Simulation summary

Calculations on rhombohedral RuCu₅ [R32] with PBEsol yield a formation energy of 0.2 eV per atom.

Calculations on orthorhombic La₂S₂Te [Immm] with HSE06 yield a theoretical band gap of 2.7 eV.

Calculations on monoclinic CuNbO₃ [C2/m] ((100)-plane biaxial strain: +3%) with HSE06 yield a theoretical smallest direct gap of 2.435 eV, an energy relative to the unstrained cell of 8.095 meV/atom and a mean in-plane stress, positive in tension of 3.127 GPa. Experiment gives unstrained CuNbO3 (C2/m) a smallest direct gap of 2.09 eV (powder, diffuse reflectance).

Calculations on tetragonal CuAgIn₂S₄ [I4̄] with PBEsol yield a volume of 22 Å³ per atom.

Calculations on monoclinic Li₂Ba₂ZrS₅ [C2/m] ((001)-plane biaxial strain: -1%) with HSE06 yield a theoretical band gap of 1.9 eV.

With PBEsol, we obtain for PtRhCuAl3 [Pmm2] (on the lattice of PtAgCuAl3) a theoretical band gap of 0.0 eV.

Calculations on tetragonal Cu₂CdGeTe₄ [I4̄2m] with r2SCAN yield a density of 5.955 g/cm³, a mean distance to the nearest neighbour of 2.614 Å, a lattice constant a of 6.183 Å, a lattice constant c of 12.00 Å and a mean distance from the Ge site to its 4 nearest neighbours of 2.641 Å. In experiments on Cu2CdGeTe4 (I-42m), the density is 6.12 g/cm³ (stannite, 300 K, X-ray) and a = 6.114 Å (tetragonal, XRD).

With HSE06, we obtain for SrYAgSe3 [Cmcm] a theoretical band gap of 2.2 eV.

With LDA, we obtain for tetragonal ordered Hf₀.₂₅Ti₀.₇₅Zn [I4/mmm] a density of states within about 0.2 eV of the Fermi level of 0.981 states/eV per atom.

Calculations on Ba2CaSrTaNbO9 [P3m1] with r2SCAN+D3(BJ) (remark: doubtful: the cell and its end members may not have kept one structure) yield an energy of mixing from Ba3SrTaNbO9 and Ca3SrTaNbO9 in the P3m1 structure of 16.6 meV/atom.

Calculations on monoclinic InSbTeSSe [Pm] with HSE06+D3(BJ) yield a theoretical band gap of 0.8 eV.

Calculations on cubic trihafnium tetranitride [I4̄3d] with mBEEF yield a theoretical band gap of 1.3 eV. In the lab, it shows a band gap of 1.8 eV (cubic Th3P4 type, nearly direct; spectroscopy combined with theory, soft X-ray spectroscopy).

With r2SCAN+SOC, we obtain for Zr5Ru3 [P4/mmm] a volume of 19 Å³ per atom.

Calculations on rhombohedral SrCu [R3̄m] with vdW-DF-C09 yield a formation energy of 0.0 eV per atom.

With MACE-MPA-0 (machine-learned potential), we obtain for hexagonal TiPdIn [P6₃/mmc] a volume of 18 Å³ per atom.

Calculations on monoclinic potassium aurate(III) [C2/m] with PBEsol+D3(BJ) yield a hole mass (harmonic mean over directions) of 1.564 m_e.